Simulation summary

According to LDA, cubic antiperovskite Li<sub>3</sub>SH has a formation energy per atom of -1.12 eV per atom. At the r2SCAN level, Ge3TiO8 (space group Pmmm) shows a Debye temperature from elastic wave velocities of 760.8 K. At the HSE06+D3(BJ) level, LiS8 (space group P-1) (remark: doubtful: it includes the strain energy of another functional's geometry) shows a formation energy per atom of -0.14 eV per atom. According to PET-MAD-S 1.6 (machine-learned potential), rhombohedral Ti<sub>3</sub>Ru<sub>4</sub>Al (space group R-3m, rhombohedral) has an atomic volume of 14.2 Å3/atom. At the B1WC level, Cs2InBiCl6 (space group Fm-3m) (remark: without LO-TO splitting) shows a highest phonon wavenumber at q = 0 (without LO–TO splitting) of 251 cm⁻¹. According to PBEsol, orthorhombic SiC (space group Imm2, orthorhombic) (+0.75% isotropic strain within the (010) plane) has an atomic volume of 10.9 Å3/atom. Experiment gives unstrained SiC (51-layer polytype, R3m) a volume of 10.34 Å³/atom (diffraction). According to PET-MAD-S 1.6 (machine-learned potential), monoclinic PbHgTeSe (space group Cm, monoclinic) has a minimum optical phonon frequency ω<sub>min</sub> at the Γ point (imaginary modes negative) of 16.56 cm⁻¹. According to SevenNet-l3i5+D3(BJ) (machine-learned potential), Zr2SnS6 (space group C2/m) has a bulk modulus of 41 GPa. According to r2SCAN, tetragonal AgBS<sub>2</sub> (space group I-42d, tetragonal) (-2% isotropic strain within the (001) plane) has a strain energy E<sub>s</sub> of 4.682 meV/atom and a mean in-plane stress σ<sub>∥</sub> (positive = tensile) of -2.326 GPa. At the HISS level, orthorhombic PdSnSb<sub>2</sub> (space group Cmmm, orthorhombic) shows an atomic volume of 24.3 Å3/atom. At the PET-OMat-S (machine-learned potential) level, tetragonal YSc<sub>2</sub>Au<sub>3</sub> (space group P4/mmm, tetragonal) shows an atomic volume of 20.9 Å3/atom. At the PET-MAD-S 1.6 (machine-learned potential) level, Cd3HgZn2Te6 (space group Cm) (+3% biaxial strain in the (100) plane, other dimensions held) shows a strain energy E<sub>s</sub> of 14.93 meV/atom and a mean in-plane stress σ<sub>∥</sub> (positive = tensile) of 2.283 GPa.